Task: estimate the DFT (LDA) result for Nb8C5N [Cmmm].
Answer: electronic density of states near the Fermi level (within about 0.4 eV) 0.416 states/eV per atom

Task: estimate the PET-OMat-S (machine-learned potential) result for Ru₇Co [Amm2, orthorhombic].
Answer: lowest q = 0 optical phonon frequency ν_opt (minus sign if imaginary) 129.7 cm-1

Task: estimate the GW (G0W0 from PBE) result for PbZrS3 [P4mm].
Answer: theoretical band gap 1.67 eV

Task: estimate the DFT-PBE result for Cu [Fm-3m].
Answer: lattice parameter along the a axis 3.641 Å, density 8.747 g cm⁻³ and nearest-neighbor distance averaged over all atoms 2.574 Å
Experimentally, it has a = 3.613 Å (293 K, diffraction) and a density of 8900 kg/m³ (300 K).

Q: What does DFT-PBEsol give for Ba₃GeS₄ [Pm3̄m, cubic] (in the unit cell of Ba₃SnS₄)?
A: The nearest-neighbor distance averaged over all atoms is 3.115 Å and the mean bond length between the Ge site and its 6 nearest neighbours is 3.115 Å.

Task: estimate the hybrid DFT (HSE06) result for SrPbRu₂O₆ [Imm2, orthorhombic].
Answer: theoretical band gap 0.00 eV

Q: What does LAK give for TiCrNb₂N₄ [P3m1, trigonal] (under an applied pressure of 2.5 GPa)?
A: The net magnetic moment μ is 0.28 μ_B/atom.

Task: estimate the DFT (LDA) result for PbAs₂S₄ [Pnma, orthorhombic] ((010) plane strained biaxially by +1.5%, remaining dimensions unchanged).
Answer: theoretical E_g (direct) 0.868 eV

Task: estimate the DFT-PBE result for SnSi₃O₈ [C2, monoclinic] ((001) in-plane biaxial strain of +3%).
Answer: theoretical E_g (direct) 3.695 eV

Task: estimate the MS2 result for rock-salt lead monoselenide [Fm3̄m, cubic].
Answer: atomic volume 28.7 Å3/atom
Experimentally, it has a volume of 28.67 Å³/atom (298 K, diffraction).

Q: What does PET-OMat-S (machine-learned potential) give for YRu2RhSi2 [Cmmm]?
A: The lowest q = 0 optical phonon frequency ν_opt (minus sign if imaginary) is 70.75 cm-1.

Q: What does SevenNet-l3i5 (machine-learned potential) give for NaZn13 [Fm-3c]?
A: The E_form is -0.06 eV per atom.